Calculated properties

DFT (PBEsol) predicts that La2O2Se [P-3m1, No. 164] (uniaxially strained by +2.25% along [0001]) has an atomic volume of 20.3 A^3/atom. As measured, unstrained La2O2Se (P-3m1) has a volume of 20.44 Å³/atom (diffraction). DFT (PBEsol) gives B2NP [P-4m2, No. 115] (uniaxially strained by +1.5% along [001]) an atomic volume of 8.7 A^3/atom. PET-OMAD-S (machine-learned potential) predicts that defect chalcopyrite Ga2HgTe4 has a Voigt–Reuss–Hill shear modulus of 17.21 GPa, a Young's modulus (Voigt–Reuss–Hill average) of 43.07 GPa, a single-crystal elastic constant C11 of 41.02 GPa, a single-crystal elastic constant C12 of 18.30 GPa, a single-crystal elastic constant C13 of 23.97 GPa and a single-crystal elastic constant C33 of 48.10 GPa. PET-MAD-S 1.6 (machine-learned potential) gives Nb2MoCN2 [P3m1] an atomic volume of 10.8 A^3/atom. PET-OMat-S (machine-learned potential) gives AlRhRuNb [P4mm, No. 99] (remark: without LO-TO splitting) a maximum zone-center phonon frequency (no LO-TO splitting) of 341 cm⁻¹. DFT-LDA predicts that ordered Ta0.5Nb0.5C [P-3m1, No. 164] has an E_form of -0.28 eV/atom. DFT (PBEsol) predicts that VN [P-6m2] (on the lattice of TaN) has a mean nearest-neighbour distance of 2.216 Å and an avg. NN distance at the V site (6 neighbors) of 2.216 Å. HSE06@PBE gives ordered Sn0.5Si0.5O2 [I-4, No. 82] (ε = -3.6% along [001], all other strain components zero) a theoretical lowest direct bandgap of 5.479 eV. GW (G₀W₀@PBE) predicts that AlB2P2As [I-4m2, No. 119] (uniaxially strained by +1% along [001]) has a theoretical lowest direct bandgap of 1.481 eV. PET-MAD-S 1.6 (machine-learned potential) predicts that GaAl2N3 [P-3m1, No. 164] has an atomic volume of 8.6 A^3/atom. DFT (PBEsol) predicts that Ag3CuI4 [P-43m, No. 215] has a compression modulus of 37 GPa. WC gives CsBr2F [P4/mmm, No. 123] an atomic volume of 33.1 A^3/atom.